Computed values

| formula | space group | system | functional | computed E_g [eV] | measured |
|---|---|---|---|---|---|
| perovskite CaIrO3 | - | - | HSE | 0.00 | CaIrO3 (post-perovskite, Cmcm): band gap 0.34 eV (resistivity) |
| trigonal SrMgAg2Zn2 | P-3m1 | (11-20) slab, d_slab = 4.5 Å | HSE | 0.00 | - |
| monoclinic Y4Ga2SnGe3 | Cm | - | r²SCAN | 0.00 | - |
| tetragonal In4GaP5 | I-4 | (100) slab, d_slab = 9.1 Å | optB88-vdW | 1.06 | bulk Ga0.2In0.8P (alloy, F-43m): band gap 1.54 eV (single crystal, 300 K, direct, absorption) |